## B2NSb (P-3m1)
rVV10 results
ρ: 4.911 g/cc
mean nearest-neighbor separation: 1.819 Å
lattice parameter along the a axis: 2.824 Å
c: 15.41 Å
average of the 3 shortest interatomic distances from the Sb site: 2.404 Å

## HfPd3 (R-3m)
r2SCAN meta-GGA results
ρ: 13.09 g/cc
mean nearest-neighbor separation: 2.787 Å
lattice parameter along the a axis: 5.617 Å
c: 20.80 Å
average of the 12 shortest interatomic distances from the Pd site: 2.815 Å

## ZrVMn (Imma)
DFT (PBE) results
ρ: 7.075 g/cc
mean nearest-neighbor separation: 2.655 Å
lattice parameter along the a axis: 5.061 Å
lattice constant b: 5.182 Å
c: 7.056 Å
average of the 12 shortest interatomic distances from the V site: 2.759 Å

## AlCu2InO4 (P-3m1)
DFT (PBE) results
ρ: 5.668 g/cc
mean nearest-neighbor separation: 1.916 Å
lattice parameter along the a axis: 3.110 Å
c: 11.64 Å
average of the 6 shortest interatomic distances from the Al site: 2.012 Å

## IrMoO4 (Cmmm)
DFT (PBE) results
remark: not the ground state
ρ: 8.717 g/cc
mean nearest-neighbor separation: 1.990 Å
lattice parameter along the a axis: 6.478 Å
lattice constant b: 6.545 Å
c: 3.165 Å
average of the 6 shortest interatomic distances from the Ir site: 2.026 Å

## B3Al2As5 (C2)
DFT (PBE) results
ρ: 4.398 g/cc
mean nearest-neighbor separation: 2.181 Å
lattice parameter along the a axis: 11.40 Å
lattice constant b: 5.211 Å
c: 8.104 Å
β (conventional cell): 133.7 degrees

## tungsten digermanide (I4/mmm)
DFT (PBEsol) results
ρ: 12.24 g/cc
mean nearest-neighbor separation: 2.673 Å
lattice parameter along the a axis: 3.303 Å
c: 8.185 Å
average of the 10 shortest interatomic distances from the Ge site: 2.713 Å
expt.: density = 12.1 g/cm³ (MoSi2 type, X-ray density, Ge-rich limit of homogeneity range, X-ray powder diffraction), a = 3.32, c = 8.192 Å (MoSi2 type, Ge-rich limit of homogeneity range, quenched from 77 kbar synthesis, X-ray powder diffraction)

## ScInAlN3 (C2/m)
DFT (PBE) results
ρ: 5.713 g/cc
mean nearest-neighbor separation: 2.139 Å
lattice parameter along the a axis: 5.502 Å
lattice constant b: 9.485 Å
c: 5.461 Å
β (conventional cell): 111.0 degrees

## Ba2SnPbO6 (P4/mmm), P4/mmm ordering, 33% unlike pairs
r2SCAN meta-GGA results
ρ: 7.699 g/cc
mean nearest-neighbor separation: 2.255 Å

## ordered Ga0.5Sc0.5N (P3m1)
DFT (PBEsol) results
ρ: 4.633 g/cc
mean nearest-neighbor separation: 1.984 Å
lattice parameter along the a axis: 3.359 Å
c: 5.235 Å
minimum Ga–neighbor distance d_min: 1.943 Å

## CuZnO2 (R3m)
DFT (PBEsol) results
ρ: 5.814 g/cc
mean nearest-neighbor separation: 1.939 Å
lattice parameter along the a axis: 3.188 Å
c: 15.67 Å
average of the 4 shortest interatomic distances from the Cu site: 1.951 Å

## Li2TaAsO6 (R3)
DFT (PBEsol) results
ρ: 6.339 g/cc
mean nearest-neighbor separation: 1.882 Å
lattice parameter along the a axis: 5.017 Å
c: 13.18 Å
average of the 6 shortest interatomic distances from the As site: 1.844 Å

## cubic scandium dodecaboride
DFT (PBEsol) results
ρ: 2.893 g/cc
mean nearest-neighbor separation: 1.766 Å
lattice parameter along the a axis: 7.375 Å
average of the 24 shortest interatomic distances from the Sc site: 2.740 Å
expt.: density = 2.836 g/cm³ (cubic, X-ray density), a = 7.402 Å (UB12 type, single crystal, single-crystal X-ray diffraction)

## CaAgIn10 (P6/mmm)
DFT (PBE) results
ρ: 6.053 g/cc
mean nearest-neighbor separation: 3.193 Å
lattice parameter along the a axis: 6.032 Å
c: 11.29 Å
average of the 6 shortest interatomic distances from the Ag site: 3.483 Å

## Cs2LiInCl6 (Fm-3m)
DFT (PBE) results
ρ: 3.459 g/cc
mean nearest-neighbor separation: 2.804 Å
lattice parameter along the a axis: 10.48 Å
average of the 6 shortest interatomic distances from the In site: 2.564 Å

## Ga3AlN2As2 (Cm)
DFT (PBEsol) results
ρ: 5.186 g/cc
mean nearest-neighbor separation: 2.073 Å
lattice parameter along the a axis: 12.20 Å
lattice constant b: 3.569 Å
c: 6.182 Å
β (conventional cell): 99.76 degrees

## Pd5ZnSe (P4/mmm)
DFT (PBEsol) results
ρ: 10.53 g/cc
mean nearest-neighbor separation: 2.573 Å
lattice parameter along the a axis: 3.926 Å
c: 6.920 Å
average of the 12 shortest interatomic distances from the Zn site: 2.743 Å
expt.: a = 3.936, c = 6.913 Å (single crystal, 100 K, single-crystal synchrotron X-ray diffraction)

## Ba2HfSnSe6 (P-3m1)
DFT (PBEsol) results
ρ: 6.314 g/cc
mean nearest-neighbor separation: 2.844 Å
lattice parameter along the a axis: 7.131 Å
c: 6.245 Å
average of the 6 shortest interatomic distances from the Sn site: 2.677 Å

## CePd2Si2 (I4/mmm)
DFT (PBEsol) results
ρ: 7.968 g/cc
mean nearest-neighbor separation: 2.546 Å
lattice parameter along the a axis: 4.131 Å
c: 9.994 Å
average of the 16 shortest interatomic distances from the Ce site: 3.194 Å
expt.: a = 4.24, c = 9.88 Å (ThCr2Si2 type)

## TiFePd (Imma)
DFT (PBE) results
remark: doubtful
ρ: 7.821 g/cc
mean nearest-neighbor separation: 2.595 Å
lattice parameter along the a axis: 4.847 Å
lattice constant b: 5.230 Å
c: 7.040 Å
average of the 16 shortest interatomic distances from the Ti site: 2.976 Å

## Ba3ZrNb2O9 (P-3m1)
DFT (PBE) results
ρ: 6.427 g/cc
mean nearest-neighbor separation: 2.234 Å
lattice parameter along the a axis: 5.877 Å
c: 7.195 Å
average of the 6 shortest interatomic distances from the Nb site: 2.055 Å

## fluorite-type iridium oxide
r2SCAN meta-GGA results
ρ: 12.56 g/cc
mean nearest-neighbor separation: 2.127 Å
lattice parameter along the a axis: 4.913 Å
minimum Ir–neighbor distance d_min: 2.127 Å
expt.: IrO2 (P42/mnm): density = 11.7 g/cm³

## MnCoS2 (R-3m)
DFT (PBEsol) results
ρ: 5.479 g/cc
mean nearest-neighbor separation: 2.347 Å
lattice parameter along the a axis: 3.421 Å
c: 15.97 Å
average of the 6 shortest interatomic distances from the Mn site: 2.459 Å

## Na4TaO4 (I4/m)
DFT (PBE) results
ρ: 3.959 g/cc
mean nearest-neighbor separation: 2.103 Å
lattice parameter along the a axis: 8.425 Å
c: 3.981 Å
average of the 4 shortest interatomic distances from the Ta site: 1.961 Å

## TaCoNiAl (P4mm)
DFT (PBE) results
ρ: 10.36 g/cc
mean nearest-neighbor separation: 2.520 Å
lattice parameter along the a axis: 2.804 Å
c: 6.638 Å
average of the 14 shortest interatomic distances from the Ta site: 2.818 Å

## A-type Lu2O3 (P-3m1)
DFT (PBE) results
ρ: 10.42 g/cc
mean nearest-neighbor separation: 2.217 Å
lattice parameter along the a axis: 3.564 Å
c: 5.763 Å
average of the 7 shortest interatomic distances from the Lu site: 2.321 Å
expt.: Lu2O3 (bixbyite, Ia-3): density = 9.426 g/cm³

## Sn2CSi (P-4m2)
r2SCAN meta-GGA results
ρ: 5.401 g/cc
mean nearest-neighbor separation: 2.348 Å
lattice parameter along the a axis: 3.904 Å
c: 5.597 Å
average of the 4 shortest interatomic distances from the C site: 2.288 Å

## SnPbGa2P2As2 (Cm)
DFT (PBEsol) results
ρ: 6.563 g/cc
mean nearest-neighbor separation: 2.543 Å
lattice parameter along the a axis: 7.139 Å
lattice constant b: 3.703 Å
c: 25.93 Å
β (conventional cell): 91.03 degrees

## Ti2RhAl (P4/mmm)
DFT (PBEsol) results
ρ: 6.329 g/cc
mean nearest-neighbor separation: 2.687 Å
lattice parameter along the a axis: 3.801 Å
c: 4.098 Å
average of the 12 shortest interatomic distances from the Rh site: 2.759 Å

## SrFe2TiO6 (R32)
DFT (PBEsol) results
ρ: 5.461 g/cc
mean nearest-neighbor separation: 1.920 Å
lattice parameter along the a axis: 5.266 Å
c: 13.04 Å
average of the 6 shortest interatomic distances from the Fe site: 1.951 Å

## Sr2AgO6I (Fm-3m)
DFT (PBEsol) results
ρ: 5.970 g/cc
mean nearest-neighbor separation: 2.140 Å
lattice parameter along the a axis: 8.257 Å
average of the 12 shortest interatomic distances from the Sr site: 2.924 Å

## TaNb3P4 (P1), P1 order with 38% unlike pairs
DFT (PBE) results
ρ: 7.595 g/cc
mean nearest-neighbor separation: 2.538 Å
lattice parameter along the a axis: 6.183 Å
lattice constant b: 6.683 Å
c: 7.471 Å